{"compound": "CrCoSb4", "space_group": "#10", "method": "PET-OMat-S (machine-learned potential)", "remark": "without LO-TO splitting", "highest zone-center phonon [cm-1]": 270}
{"compound": "Mo2S2SeTe", "space_group": "#156", "system": "+2% axial strain in the [0001] direction", "method": "PBE+D3(BJ)", "remark": "without LO-TO splitting", "highest zone-center phonon [cm-1]": 444}
{"compound": "NaCl-type CsI", "experimental value": "CsI (Pm-3m): highest zone-centre phonon = 63.71 cm⁻¹ (measured phonon dispersion)", "method": "DFT-PBEsol", "remark": "without LO-TO splitting", "highest zone-center phonon [cm-1]": 62}
{"compound": "CuAu-type InGaP2", "system": "uniaxial [110] strain of +1.5%, laterally clamped", "experimental value": "unstrained InGaP2 (alloy, F-43m): highest zone-centre phonon = 372 cm⁻¹ (infrared transmission)", "method": "PET-OMat-S (machine-learned potential)", "remark": "without LO-TO splitting", "highest zone-center phonon [cm-1]": 318}
{"compound": "hcp Cu", "system": "+2.4% biaxial (11-20) strain at constant perpendicular cell length", "method": "DFT-PBE", "remark": "without LO-TO splitting", "highest zone-center phonon [cm-1]": 239}
{"compound": "ZnHgTe2", "space_group": "#160", "system": "+2% biaxial (0001) strain at constant perpendicular cell length", "method": "DFT (LDA)", "remark": "without LO-TO splitting", "highest zone-center phonon [cm-1]": 174}
{"compound": "Y4Bi3Sb", "space_group": "#221", "system": "+1.5% [110]/[001] shear strain", "method": "DFT-PBE", "remark": "without LO-TO splitting", "highest zone-center phonon [cm-1]": 150}
{"compound": "L10 TiGa", "method": "DFT-PBEsol", "remark": "without LO-TO splitting", "highest zone-center phonon [cm-1]": 272}